First-principles data

Task: estimate the r2SCAN result for the (112) surface of tetragonal dimanganese boride [I4/mcm, #140].
Answer: work function φ 4.04 eV

Task: estimate the r2SCANh result for KCu11(PO4)4 [Cm].
Answer: ΔEf -1.40 eV per atom

As measured, Ag4P2S7 (C2/c) has a volume of 21.02 Å³/atom (diffraction).
Task: estimate the r2SCAN+rVV10 result for monoclinic Ag4P2S7 [C2/c, #15].
Answer: average volume per atom 20.7 A^3/atom

Q: What does r2SCAN give for the (102) surface of tetragonal Nb5V2 [I4/mmm, #139]?
A: The work function φ is 3.70 eV.